DFT results

cubic Pt7Cu(111) (Fm-3m, no. 225)
functional: r2SCAN
surface energy: 1.7 J/m²

orthorhombic NbTe5 (Cmcm, no. 63)
functional: vdW-DF-cx
formation energy: -0.2 eV per atom

orthorhombic YBe2B4O8(BO3) (Pna2_1, no. 33)
functional: r2SCAN
volume: 10 Å³ per atom
expt.: volume 9.71 Å³/atom (293 K, diffraction)

hexagonal Lu2InC (P6_3/mmc, no. 194)
functional: r2SCAN
shear modulus: 54 GPa
Young's modulus: 132 GPa

kappa-phase Hf9W4Co
functional: r2SCAN
shear modulus: 61 GPa
Young's modulus: 161 GPa

wurtzite-derived beryllium silicon nitride
functional: r2SCAN
electronic permittivity: 4.27
lowest optical vibration: 304 cm⁻¹
highest vibration at Γ, with the longitudinal shift: 1105 cm⁻¹
polar coupling factor 1/ε∞ − 1/ε0: 0.1156

hexagonal Ti6C4As (P6_3/mmc, no. 194)
functional: r2SCAN
volume: 12 Å³ per atom

monoclinic InGa2Sb3 (Cc, no. 9)
functional: r2SCAN with independent particles and HSE06's gap
spread of the onset of absorption between polarisations: 0.01 eV
electronic permittivity by independent particles: 13.10
limiting solar efficiency of a film 500 nm thick: 26.7 %
absorption coefficient at 589 nm: 15.36 per μm

Fe13Zn3 (Pm-3m), (310) surface
functional: r2SCAN
surface energy: 2.2 J/m²

wurtzite CdTe (P63mc)
functional: r2SCAN+rVV10
lattice thermal conductivity along a at 300 K by the Boltzmann equation in r2SCAN: 3.86 W/(m K)
lattice thermal conductivity along b at 300 K by the Boltzmann equation in r2SCAN: 3.86 W/(m K)
lattice thermal conductivity along c at 300 K by the Boltzmann equation in r2SCAN: 4.10 W/(m K)
free path beyond which half of the heat is carried at 300 K by the Boltzmann equation in r2SCAN: 86.4 nm
mean lattice thermal conductivity with one isotope of each element at 300 K by the Boltzmann equation in r2SCAN: 3.99 W/(m K)
share of the heat-carrying phonons' scattering that is by four-phonon collisions at 300 K by the Boltzmann equation in r2SCAN: 36.9 %
expt.: CdTe (F-43m): thermal conductivity 6.3 W/(m K), thermal conductivity 0.06 W/(cm K) (298 K, approximate value)

orthorhombic PtSnTe (Pca2_1, no. 29)
functional: r2SCAN
volume: 23 Å³ per atom

C54 titanium digermanide (Fddd, no. 70)
functional: linear response in PBEsol
electron-phonon coupling λ: 0.27

hexagonal PrNiP (P6_3/mmc, no. 194)
functional: r2SCAN
density: 6.85 g/cm³
energy above competing phases: 11 meV/atom
states at Fermi level: 0.64 per eV per atom

Bi2Te (P-3m1)
functional: optB86b-vdW
density: 8.64 g/cm³
energy above competing phases: 9 meV/atom
states at Fermi level: 0.05 per eV per atom

orthorhombic monocalcium aluminate (Cmcm, no. 63)
functional: r2SCAN
net magnetic moment: 0.0 μB per atom

tetragonal Ag2InBSe4 (I-4, no. 82)
functional: G0W0@r2SCAN, with spin-orbit coupling where it matters, averaged at 300 K, over all directions
mean electron mass by G0W0: 0.137 mₑ

Pd6HgTe2 (I4mm)
functional: r2SCAN+rVV10
volume: 19 Å³ per atom

Na2AuSb (Cmcm)
functional: r2SCAN
shear modulus: 15 GPa
Young's modulus: 38 GPa